Calculated properties

## Cu2Au2Ag (C2/c)
r2SCAN+rVV10+SOC results
V/N: 14.9 Å3/atom

## Ta6As5P (P-62m)
DFT-PBEsol results
D(E) averaged from about 0.4 eV below to about 0.4 eV above EF: 0.179 states/eV per atom

## MgPtPd2 (P4/mmm), -2% biaxial strain parallel to (001)
optPBE-vdW results
calculated energy gap: 0.00 eV

## ZrHfNbN3 (P3m1), -2.25% biaxial strain in the (0001) plane, other dimensions held
DFT-PBEsol results
D(E) averaged from about 0.2 eV below to about 0.2 eV above EF: 0.331 states/eV per atom
E_strain: 24.87 meV atom⁻¹
mean in-plane stress σ∥ (positive = tensile): -16.55 GPa

## Ca3PN3 (P4/mmm)
DFT-r2SCAN results
wavenumber of the lowest-lying optical phonon at the Brillouin zone centre (negative if imaginary): -521.5 cm⁻¹

## HfAu2In (Fm-3m)
DFT-HSE06 results
V/N: 19.2 Å3/atom
observed: volume = 17.28 Å³/atom (diffraction)

## Ta8Al (I4/mmm), (001) biaxial strain, ε∥ = +1%, ε⊥ = 0
DFT-r2SCAN results
wavenumber of the lowest-lying optical phonon at the Brillouin zone centre (negative if imaginary): 63.01 cm⁻¹

## AgTl2TaO4 (Cm)
N12 results
V/N: 19.1 Å3/atom

## Fe2NiGa inverse Heusler alloy
DFT-r2SCAN results
net magnetic moment μ: 1.33 μ_B/atom
observed: saturation moment per atom = 1.222 μB (inverse Heusler, Hg2CuTi type, SQUID magnetometry)

## In2Al2N3As (Cmm2)
DFT-PBEsol results
wavenumber of the lowest-lying optical phonon at the Brillouin zone centre (negative if imaginary): 85.39 cm⁻¹

## K2AgAuTe2 (P-6m2)
DFT-PBEsol results
C33: 25.49 GPa
C44: 10.97 GPa
Poisson's ratio (Voigt–Reuss–Hill average): 0.277
vL (polycrystal): 2.964 km/s
aggregate shear-wave velocity VS: 1.647 km/s
Debye temperature from elastic constants: 174.3 K

## CoAl2 (Fm-3m)
RPA@r2SCAN results
formation energy: -0.21 eV per atom

## Ba2CrSbO6 (Fm-3m), +1.5% biaxial strain parallel to (111)
DFT-PBEsol results
remark: doubtful: two programs disagree under PBEsol
wavenumber of the lowest-lying optical phonon at the Brillouin zone centre (negative if imaginary): -70.85 cm⁻¹

## InBi (P4/nmm), +2.4% biaxial strain in the (001) plane, other dimensions held
DFT-HSE06 results
remark: without LO-TO splitting
ω_max(Γ): 120 cm⁻¹

## Ca4PCl5 (C2/m)
DFT-r2SCAN results
GH: 15.26 GPa
E_Hill: 38.01 GPa
Poisson's ratio (Voigt–Reuss–Hill average): 0.245
vL (polycrystal): 4.508 km/s
aggregate shear-wave velocity VS: 2.619 km/s

## Zr3AlC2N2 (P3m1), on the lattice of Nb3AlC2N2
DFT-r2SCAN results
D(E) averaged from about 0.2 eV below to about 0.2 eV above EF: 0.429 states/eV per atom